diamond cubic Si by r2SCAN (remark: without LO-TO splitting) => top zone-centre optical mode 519 cm^-1; vs measured: highest zone-centre phonon 519.5 cm⁻¹ (diamond, Raman)
ordered GaP0.5As0.5 (P3m1), biaxially strained by -3% in the (10-10) plane, cell otherwise fixed by PET-OMat-S (machine-learned potential) (remark: without LO-TO splitting) => top zone-centre optical mode 363 cm^-1
trigonal Te (P3121) by PBE+D3 (remark: without LO-TO splitting) => top zone-centre optical mode 126 cm^-1; vs measured: highest zone-centre phonon 142 cm⁻¹ (Raman)
Al2PSb (P3m1) by PBEsol (remark: without LO-TO splitting) => top zone-centre optical mode 411 cm^-1
ordered Mg0.5Zn0.5O (P3m1), biaxial ε∥ = +1.5%, (0001) plane by optB88-vdW (remark: without LO-TO splitting) => top zone-centre optical mode 521 cm^-1
Al3AsSb2 (Imm2) by PET-OMAD-S (machine-learned potential) (remark: without LO-TO splitting) => top zone-centre optical mode 338 cm^-1
ZrS3 (P21/m), +2% biaxial strain in the (001) plane by r2SCAN+D3(BJ) (remark: without LO-TO splitting) => top zone-centre optical mode 543 cm^-1; vs measured: unstrained ZrS3 (P21/m): highest zone-centre phonon 527 cm⁻¹ (298 K, Ag mode, Raman)
MoNbN2 (P-6m2) by PET-OMat-S (machine-learned potential) (remark: without LO-TO splitting) => top zone-centre optical mode 540 cm^-1